DFT results

Cu<sub>3</sub>Al (No. 123), uniaxial strain ε = -3% along [001]
functional: PBE
a: 3.728 angstrom
cell length c: 3.633 angstrom
density ρ: 7.157 g cm⁻³
mean nearest-neighbour (NN) spacing: 2.603 angstrom
shortest Al nearest-neighbour distance: 2.603 angstrom
longest center-to-vertex distance in the Al coordination polyhedron: 2.636 angstrom

BaCaF4 (R-3m), -0.75% biaxial strain in the (11-20) plane
functional: PBE
V/N: 17 Å^3/atom

CaLa<sub>2</sub>VO<sub>6</sub> (No. 148)
functional: r²SCAN
largest atomic spin magnetic moment: 0.950 μ_B

MgCdZn2O4 (Cm), -1.5% uniaxial strain along [010]
functional: PET-OMat-S (machine-learned potential)
V/N: 13 Å^3/atom

zinc-blende ZnS (F-43m), -1% biaxial strain in the (001) plane
functional: PET-OMAD-S (machine-learned potential)
elastic strain energy: 1.107 meV per atom
mean in-plane stress (negative in compression): -0.926 GPa

InGa<sub>3</sub>N<sub>4</sub> (No. 8), biaxial ε<sub>∥</sub> = +3%, (100) plane
functional: LDA
computed band gap: 1.0 eV
expt.: In0.25Ga0.75N (alloy, wurtzite, P63mc): band gap 2.71 eV (film, spectroscopic ellipsometry)

MnP-type IrSi
functional: LDA
enthalpy of formation: -0.7 eV per atom
expt.: formation enthalpy -128 kJ/mol (298 K)

PbZrTe<sub>3</sub> (No. 194)
functional: PET-OMat-S (machine-learned potential)
V/N: 33 Å^3/atom

body-centered cubic Al
functional: vdW-DF-cx
DOS near E<sub>F</sub> (about ±0.2 eV): 0.423 states/eV per atom
mean Fermi velocity ⟨v<sub>F</sub>⟩: 16.14 10⁵ m/s

LiAlPCl (No. 186)
functional: PBE
remark: doubtful: it includes the strain energy of another functional's geometry
enthalpy of formation: -0.3 eV per atom

ZnSiN<sub>2</sub> (No. 166)
functional: PBE
V/N: 9 Å^3/atom

NaCuS (No. 129)
functional: PBEsol
wavenumber of the lowest-lying optical phonon at the Brillouin zone centre (negative if imaginary): 89.34 cm-1

Al<sub>2</sub>SeS (No. 160), cell parameters taken from Ga<sub>2</sub>SeS
functional: HSE06@PBE
computed band gap: 1.9 eV

EuSe (No. 225)
functional: LDA
computed band gap: 0.0 eV
expt.: band gap 1.8 eV (NaCl structure, 4f7 to 4f6(5d6s)1 gap)

Tl<sub>2</sub>TeCl<sub>6</sub> (No. 225), uniaxial strain ε = -1% along [001]
functional: LDA
V/N: 26 Å^3/atom
expt.: unstrained Tl2TeCl6 (Fm-3m): volume 28.68 Å³/atom (diffraction)

InGaSeTe (No. 160)
functional: rev-vdW-DF2
enthalpy of formation: -0.4 eV per atom

CoAs (P63mc)
functional: WC
remark: doubtful: it includes the strain energy of another functional's geometry
relative energy vs. the Pnma polymorph: 381.4 meV per atom

Au<sub>2</sub>CuSn (No. 156), pressure: 8 GPa
functional: r²SCAN
DOS near E<sub>F</sub> (about ±0.4 eV): 0.341 states/eV per atom

Co11Pd3 (P3m1), +2.4% biaxial strain in the (0001) plane, other dimensions held
functional: PBEsol
remark: doubtful
elastic strain energy: 20.79 meV per atom

delta-TiH<sub>2</sub>
functional: PBE
remark: doubtful: the cell is unstable against strain in DFT
single-crystal elastic constant C11: 130.7 GPa
single-crystal elastic constant C12: 146.0 GPa
single-crystal elastic constant C44: -1.93 GPa

HfZrO4 (Pmmn), +2% biaxial strain in the (001) plane
functional: PET-OMAD-S+D3(BJ) (machine-learned potential)
V/N: 11 Å^3/atom

D022 TiAl<sub>3</sub> (No. 139), uniaxial [110] strain of -2.4%, laterally clamped
functional: PBE
mean nearest-neighbour (NN) spacing: 2.654 angstrom
shortest Al nearest-neighbour distance: 2.654 angstrom
longest center-to-vertex distance in the Al coordination polyhedron: 2.872 angstrom

Ga (No. 64), -3.6% biaxial (001) strain at constant perpendicular cell length
functional: RPBE
DOS near E<sub>F</sub> (about ±0.2 eV): 0.213 states/eV per atom
elastic strain energy: 19.43 meV per atom
mean in-plane stress (negative in compression): -4.679 GPa

TaNbW<sub>2</sub>As<sub>8</sub> (No. 8), biaxial ε<sub>∥</sub> = -1%, (100) plane
functional: r²SCAN
V/N: 17 Å^3/atom

rock-salt HfN
functional: SevenNet-0 (machine-learned potential)
V/N: 12 Å^3/atom
expt.: volume 11.53 Å³/atom (diffraction)

CdZnTe<sub>2</sub> (No. 31), biaxial ε<sub>∥</sub> = +2%, (001) plane
functional: MACE-MPA-0 (machine-learned potential)
V/N: 34 Å^3/atom

MgZnO<sub>2</sub> (No. 156), biaxial ε<sub>∥</sub> = +2.4%, (0001) plane
functional: PBE
wavenumber of the lowest-lying optical phonon at the Brillouin zone centre (negative if imaginary): 139.7 cm-1
relative permittivity ε<sub>r</sub> (electronic contribution, averaged over directions): 3.840

cubic perovskite CsCaF3 (Pm-3m)
functional: LDA
remark: doubtful
reciprocal of the direction-averaged inverse hole effective mass: 3.568 m₀

Zr<sub>2</sub>Ti<sub>2</sub>VN<sub>5</sub> (No. 166), biaxial ε<sub>∥</sub> = +0.8%, (0001) plane
functional: r2SCAN+rVV10
DOS near E<sub>F</sub> (about ±0.2 eV): 0.473 states/eV per atom

PtCoSe<sub>2</sub> (No. 166)
functional: PBE
computed band gap: 0.0 eV

Au<sub>2</sub>ScGaO<sub>4</sub> (No. 164)
functional: r2SCAN+D3(BJ)
incompressibility: 165 GPa

Sc<sub>2</sub>AlN<sub>3</sub> (No. 71), sheared by +2.25% between the [001] and [100] axes
functional: PET-OMAD-S (machine-learned potential)
elastic strain energy: 2.194 meV per atom
shear stress: 3.015 GPa